First-principles data

MoNbBa2O6 (Fm-3m, #225), at 20 GPa / HSE06 (remark: not the ground state) / calculated bandgap energy: 0.00 eV
HfSe3 (P21/m), +1.5% uniaxial strain along [010], other dimensions held / r2SCAN+D3(BJ) / total energy per atom referenced to zero strain: 2.222 meV/atom / stress along the uniaxial loading direction (positive for tension): 2.072 GPa
Cu2Cs4PSb (Amm2, #38) / PBEsol (remark: doubtful) / static εr: 12.7
BiHgAsSe (R3m, #160), on the lattice of HgInAsSe / LDA / N(E) within ~0.2 eV of EF: 0.218 states/eV per atom / mean Fermi velocity ⟨vF⟩: 3.269 10⁵ m/s
GaNi2Fe (P4/mmm, #123) / SevenNet-l3i5 (machine-learned potential) / average volume per atom: 11.9 A^3/atom
Cd2Sn4S3Te3 (Pm, #6) / PBEsol / enthalpy of formation: -0.34 eV/atom
Au6PtMg (I4/mmm, #139) / HSE06 / calculated bandgap energy: 0.00 eV
TmKSe2 (R-3m, #166) / HSE06 / net spin moment: 0.50 μB/atom [lab value: saturation moment per atom = 1.55 μB (in a saturating field, along c, 2 K, isothermal magnetization)]
CdCsP3O6 (R3, #146) / r2SCAN / average volume per atom: 17.5 A^3/atom
Ag2SiTe3 (Imm2, #44) / PET-MAD-S 1.6 (machine-learned potential) / incompressibility: 45 GPa
V2CrS6 (C2/m, #12) / rev-vdW-DF2 / average volume per atom: 16.7 A^3/atom
Co3Fe2Mn (C2/m, #12) / MACE-MPA-0 (machine-learned potential) / enthalpy of formation: 0.03 eV/atom
In2Ge (Fm-3m, #225) / SCAN / enthalpy of formation: 0.08 eV/atom
BiSbTe3, two-dimensional structure, +4% uniaxial strain along a shortest lattice vector / MS2 / electron affinity (EA): 4.64 eV
corundum-type Ga2O3, +1.2% biaxial strain in the (10-10) plane / r2SCAN / average volume per atom: 9.9 A^3/atom [lab value: unstrained Ga2O3 (C2/m): volume = 10.44 Å³/atom (273 K, diffraction)]
cubic K2SnCl6 (Fm-3m) / r2SCAN (remark: doubtful) / directionally averaged hole effective mass (harmonic mean): 1.490 m0